| compound | space group | system | method | remark | result | observed |
|---|---|---|---|---|---|---|
| rhombohedral MgSiO3 | #155 | under 4 GPa | PET-OMAD-S (machine-learned potential) | - | average volume per atom 9 A^3/atom | MgSiO3 (Pbca) at ambient pressure: volume = 10.42 Å³/atom (diffraction) |
| HfZr2GeC4 | P3m1 | - | LAK | - | computed E_g (direct) 1.489 eV | - |
| RbAlPH | P63mc | +1.5% biaxial strain in the (0001) plane | HSE06 | without LO-TO splitting | highest phonon wavenumber at q = 0 (without LO–TO splitting) 1701 cm-1 | - |
| BaO3 | Aea2 | - | LDA | - | average volume per atom 16 A^3/atom | - |
| cubic HfCu3S4 | #215 | same cell size and shape as HfAg3S4 | PBEsol | - | N(E) within ~0.2 eV of E_F 1.078 states/eV per atom | - |
| cubic CaMnCr4Se8 | #216 | uniaxial strain ∥ [111]: +1% | r²SCAN+rVV10 | - | maximum spin magnetic moment on a single atom 4.475 μB | - |
| La2Sb | P4/nmm | - | r2SCAN | - | density ρ 6.608 g cm⁻³; avg. NN distance r_NN 3.320 Å; a-axis length 4.684 Å; unit cell dimension c 9.154 Å; average first-shell bond length around the La site 3.384 Å | La2Sb (I4/mmm): density = 6.87 g/cm³ (298 K, X-ray density) |
| cubic CdHg3Se4 | #215 | - | PBEsol | - | mean κ_lat (T = 300 K) 1.140 W m-1 K-1; average κ_L at 300 K (isotopically pure) 1.144 W m-1 K-1 | - |
| tetragonal Ba2Sc2O5 | #123 | - | HSE06 | - | average volume per atom 16 A^3/atom | - |
| tetragonal Ga2Te3 | #109 | - | HISS | - | computed E_g (direct) 2.087 eV | - |
| orthorhombic La4CuAu2Ge | #25 | - | r2SCAN | - | average volume per atom 27 A^3/atom | - |
| tetragonal MnPd5 | #123 | - | PBEsol | not the ground state | formation energy from the elements -0.1 eV per atom | - |
| Mg6Ag2Pd | P-3m1 | - | MACE-MPA-0 (machine-learned potential) | - | bulk modulus B_0 52 GPa | - |
| rhombohedral Cd3Hg2Se5 | #160 | (10-10) biaxial strain, ε = +1% | Stillinger-Weber (force field) | - | lowest Γ-point phonon frequency excluding acoustic modes (imaginary reported as negative) 31.22 cm-1 | - |
| InYAl4 | P-3m1 | - | HSE06 | - | N(E) within ~0.4 eV of E_F 0.433 states/eV per atom | - |
| monoclinic Ca3NF3 | #11 | - | PBEsol | - | θ_D^el 480.0 K | - |